At the r2SCAN level, the nickel germanide Ni5Ge2 (space group Cccm, orthorhombic) shows a volume per atom of 12 Å³/atom.
According to r2SCAN, the Ba-Mg-Pd compound Ba2Mg2Pd (space group C2/c, monoclinic) has a volume per atom of 33 Å³/atom.
At the r2SCAN level, the titanium platinum antimonide Ti3Pt4Sb4 (space group I-42m, tetragonal) shows a volume per atom of 21 Å³/atom.
According to r2SCAN+rVV10, the rubidium silver gold bromide Rb2AgAuBr6 (space group I4/mmm, tetragonal) has a volume per atom of 32 Å³/atom.
According to r2SCAN, the Cu-Ag-Zn compound CuAg14Zn (space group Amm2, orthorhombic) has a volume per atom of 17 Å³/atom.
At the r2SCAN level, the Ta-Rh-Al compound TaRh5Al4 (space group P4/mmm, tetragonal) shows a volume per atom of 14 Å³/atom.
According to r2SCAN+rVV10, Hg3Sb2Br2 (space group P-1) has a volume per atom of 34 Å³/atom.
At the r2SCAN+rVV10 level, K2CdUS4 (space group P2/m) shows a volume per atom of 25 Å³/atom.
At the r2SCAN level, the scandium nickel silicide Sc2Ni3Si2 (space group Pbam, orthorhombic) shows a volume per atom of 14 Å³/atom.
According to r2SCAN, Ba3Ag2Al9 (space group Immm) has a volume per atom of 24 Å³/atom.
When CrH16C8O2Br2 (P-1) is measured, the volume is 9.59 Å³/atom (203 K, diffraction). At the r2SCAN+rVV10 level, CrH16C8O2Br2 (space group P-1, triclinic) shows a volume per atom of 9 Å³/atom.
At the r2SCAN level, the Hf-Ti-Co-Bi compound HfTiCo2Bi2 (space group Pm, monoclinic) shows a volume per atom of 19 Å³/atom.
At the r2SCAN+rVV10 level, the potassium plutonium tin sulfide K2Pu2SnS6 (space group C2/m, monoclinic) shows a volume per atom of 28 Å³/atom.
At the r2SCAN+rVV10 level, the sodium beryllium chloride Na4BeCl6 (space group Cc, monoclinic) shows a volume per atom of 25 Å³/atom.
According to r2SCAN, Sr2CuGeSi2 (space group Fmmm, orthorhombic) has a volume per atom of 23 Å³/atom.
At the r2SCAN level, the zirconium cobalt silicide Zr3Co3Si (space group C2/m, monoclinic) shows a volume per atom of 16 Å³/atom.
At the r2SCAN+rVV10 level, the potassium lithium yttrium selenide KLiY2Se4 (space group Cmcm, orthorhombic) shows a volume per atom of 26 Å³/atom.
According to r2SCAN, Am2Ti2O5S2 (space group I4/mmm, tetragonal) has a volume per atom of 15 Å³/atom.
According to r2SCAN, the Sc-Ir-Zn compound Sc3Ir4Zn (space group P4/mmm, tetragonal) has a volume per atom of 16 Å³/atom.
According to r2SCAN, the titanium palladium antimonide Ti2Pd9Sb (space group P4/mmm, tetragonal) has a volume per atom of 15 Å³/atom.
Experimentally, Ag5BiO4 (P21/c) has a volume of 16.38 Å³/atom (diffraction). At the r2SCAN level, the silver bismuth oxide Ag5BiO4 (space group P2_1/c, monoclinic) shows a volume per atom of 16 Å³/atom.
At the r2SCAN level, LaZnAsN (space group P63mc) shows a volume per atom of 20 Å³/atom.
In the lab, C4H14N2O6P2Zn2 (P21/c) shows a volume of 9.36 Å³/atom (293 K, diffraction). According to r2SCAN+rVV10, C4H14N2O6P2Zn2 (space group P2_1/c, monoclinic) has a volume per atom of 9 Å³/atom.
At the r2SCAN+rVV10 level, the rubidium lithium thorium selenide Rb2Li2ThSe4 (space group C2/m, monoclinic) shows a volume per atom of 28 Å³/atom.